DFT results

Calculations on Ba5In (space group P4/mmm, no. 123) (+2.4% biaxial strain in the (100) plane, other dimensions held) with HSE12 yield a calculated energy gap of 0.00 eV. With HSE06, we obtain for TaIrRhZn (space group Imm2) a calculated energy gap of 0.00 eV. With PBEsol+D3(BJ), we obtain for SrMgNH (space group R3m, no. 160) a calculated energy gap of 1.43 eV. Calculations on ordered Sn0.875Si0.125 (space group R3m, no. 160) (+1.5% biaxial strain in the (11-20) plane) with PBEsol yield a calculated energy gap of 0.00 eV. With PBEsol, we obtain for BaHfBi2 (space group R-3m, no. 166) a calculated energy gap of 0.00 eV. Calculations on BaNiO2 (space group Cmcm, no. 63) (+3.6% shear strain between [001] and [010]) with revTPSS yield a calculated energy gap of 0.71 eV. Calculations on ordered Zr1.5Ti0.5PS2 (space group Pm, no. 6) with optB88-vdW yield a calculated energy gap of 0.00 eV. Calculations on Pt3RhCu2Al6 (space group I4mm, no. 107) with vdW-DF2 yield a calculated energy gap of 0.00 eV. Calculations on NiAsTe (space group Pmn21, no. 31) with r2SCAN yield a calculated energy gap of 0.00 eV. With HSE06, we obtain for AgCuHgSnTe4 (space group I-4, no. 82) a calculated energy gap of 0.34 eV. With HSE06, we obtain for Nb2Ti3Ir (space group R-3m, no. 166) (on the lattice of Zr2Ti3Ir) a calculated energy gap of 0.00 eV. Calculations on ordered Sc0.25Ga0.25Al0.5N (space group Pm, no. 6) (at 4 GPa) with mBEEF yield a calculated energy gap of 3.68 eV. Calculations on Cs2K2ZnP2 (space group R-3m, no. 166) (+0.75% biaxial strain in the (11-20) plane) with WC yield a calculated energy gap of 1.03 eV. With HISS, we obtain for Ba2LiMgAu4Zn4 (space group C2/m) a calculated energy gap of 0.00 eV. Calculations on Ba2CuPtGe6 (space group Amm2, no. 38) with HSE06 yield a calculated energy gap of 0.00 eV. Experimentally, unstrained V (Im-3m) has a band gap of 0 eV (a metal, no gap). Calculations on bcc vanadium (+1.5% uniaxial strain along [111]) with HSE06 yield a calculated energy gap of 0.00 eV. With DD-r2SCANH+SOC, we obtain for Li2PbSnS2Se2 (space group C2) a calculated energy gap of 2.15 eV. With r2SCAN+rVV10+SOC, we obtain for YInGe2O7 (space group C2) (-1% biaxial strain in the (001) plane) a calculated energy gap of 3.72 eV. With MN12-SX, we obtain for GaBP2 (space group P-4m2, no. 115) a calculated energy gap of 1.08 eV. With HISS, we obtain for Cd3Sn (space group P4/mmm, no. 123) (on the lattice of In3Sn) a calculated energy gap of 0.00 eV. With B3LYP, we obtain for GaAl2P3 (space group Imm2, no. 44) (-2% uniaxial strain along [100]) a calculated energy gap of 2.77 eV. With HSE06+D3(BJ), we obtain for PtSeTe (space group C2/m, no. 12) (+2.25% shear strain between [010] and [001]) a calculated energy gap of 0.00 eV. Measurements on unstrained MgCu2SiS4 (orthorhombic, Pmn21) find a band gap of 3.2 eV. Calculations on MgCu2SiS4 (space group I-42m) (+2.25% biaxial strain in the (001) plane, other dimensions held) with HSE06 yield a calculated energy gap of 2.75 eV. With AM05, we obtain for Z-phase TaCrN (space group P4/nmm, no. 129) (+1.5% biaxial strain in the (001) plane, other dimensions held) a calculated energy gap of 0.00 eV. Calculations on ordered BCl1.5I1.5 (space group Pm, no. 6) (at 3 GPa) with evGW0@r2SCAN yield a calculated energy gap of 5.01 eV. Calculations on SnTa2S4Se2 (space group C2/m, no. 12) with HSE06+D3(BJ) yield a calculated energy gap of 0.00 eV. Calculations on ordered Si1.5Ge1.5N4 (space group Cc, no. 9) with LDA yield a calculated energy gap of 3.73 eV. Calculations on Mg5CdS2Se2Te2 (space group P1, no. 1) (on the lattice of Mg5ZnS2Se2Te2) with HSE06 yield a calculated energy gap of 2.70 eV. With HSE06, we obtain for normal spinel magnesium aluminate (+2% uniaxial strain along [110]) a calculated energy gap of 7.01 eV. With CAM-B3LYP, we obtain for YGe2NbO8 (space group I-4, no. 82) a calculated energy gap of 7.69 eV. Measurements on unstrained InGaS3 (P61) find a band gap of 2.73 eV (imaging spectroscopic ellipsometry). With HSE06+D3, we obtain for InGaS3 (space group Cmc21, no. 36) (+1.5% biaxial strain in the (010) plane) a calculated energy gap of 2.68 eV. Calculations on YRhTe (space group F-43m, no. 216) (-2.4% biaxial strain in the (111) plane, other dimensions held) with r2SCAN0 yield a calculated energy gap of 1.83 eV.